At the DFT-r2SCAN level, Cs₂NiAs₂ in Immm shows a ΔE_f of -0.5 eV atom⁻¹. According to DFT-r2SCAN, SrCaPd₂Ge₂ in P2₁ has a magnetization M of 0.0 Bohr magnetons per atom. At the r²SCAN+rVV10 level, CuAlSi2P4 in I-4 shows a ΔE_f of -0.4 eV atom⁻¹. At the r²SCANh level, SrLa2Al2O7 in I4mm shows an average volume per atom of 12 Å3/atom. At the DFT-r2SCAN level, NiTc2O8 in C2/c shows an average volume per atom of 14 Å3/atom. According to r²SCAN+U, La₂MgNiO₆ in R-3 has an average volume per atom of 11 Å3/atom. According to DD-RSH-CAM, K2Li2TiS4 in P42/mcm has a calculated bandgap energy of 4.7 eV. At the DFT-r2SCAN level, Sc₂CSe in R-3m shows a ΔE_f of -1.4 eV atom⁻¹. At the DFT-r2SCAN level, Mg₂Pt in I4/mcm shows a ρ_calc of 7.21 g cm⁻³, an atomization energy per atom of 3.77 eV atom⁻¹ and a DOS at E_F of 0.234 per eV per atom. At the DFT-HSE06 level, Cs₃GaPb₄ in Cmc2₁ shows a calculated minimum vertical gap between the valence and conduction bands of 1.10 eV. According to r²SCAN+U, CrOsO₄ in I4₁md has an average volume per atom of 10 Å3/atom. According to DFT-r2SCAN, Ta₃WC₃ in P2/m (non-spin-polarized) has an average volume per atom of 12 Å3/atom. At the DFT-r2SCAN level, KTaO₂(TeO₃) in C2/m shows an elastic shear modulus of 26 GPa. Experiment gives BiCoO3 (P4mm) a band gap of 1.7 eV (tetragonal perovskite, powder, soft X-ray emission and absorption). According to r²SCAN+rVV10, tetragonal perovskite bismuth cobaltite has a calculated bandgap energy of 1.6 eV. According to DFT-r2SCAN, Cu₂ZnO₃ in I-4m2 has a maximum local moment m_max of 0.60 Bohr magnetons. At the r²SCAN+rVV10 level, CsGaCrF6 in P41 shows a ΔE_f of -3.0 eV atom⁻¹.